First-principles data

orthorhombic GaAlNP (Pmm2) was studied in PBEsol, where its volume equals 15.1 Å^3/atom. 4H-carborundum (+1% (10-10) biaxial strain) was studied in GFN1-xTB (tight binding), where its volume equals 11.5 Å^3/atom. Experimentally, unstrained SiC (R3m) has a volume of 10.35 Å³/atom (diffraction). orthorhombic molybdic anhydride (Cmcm) was studied in LDA, where its volume equals 11.9 Å^3/atom. Experimentally, MoO3 (Pnma) has a volume of 12.69 Å³/atom (diffraction). Within r2SCAN, rhombohedral ordered RuGe0.25Si0.75 (R3) (-3% (0001) biaxial strain) is found to have a volume of 12.8 Å^3/atom.